[WC] ZrTaCo4 in #216 (remark: doubtful: the average over energy may be far from the value at the Fermi level itself, and can even change the other way): DOS near EF (about ±0.4 eV) = 1.328 states/eV per atom
[DFT-PBEsol] LaIr2Ga2 in P4/nmm, (100) surface, 8.5 Å film: surface formation energy = 1.5 J m⁻²
[hybrid DFT (HSE06)] LaAg8Zn4 in #12, neutral C interstitial (C_i), 26-atom simulation cell, with respect to the elemental phases (remark: doubtful: it includes the strain energy of another functional's geometry): formation energy = 2.9 eV
[HSEsol] NiWO4 in P21/c: largest single-site spin moment (m_max) = 1.709 μ_B [experimental value: NiWO4 (P2/c): ordered moment 2.25 μB (single crystal, for Ni, single-crystal neutron diffraction)]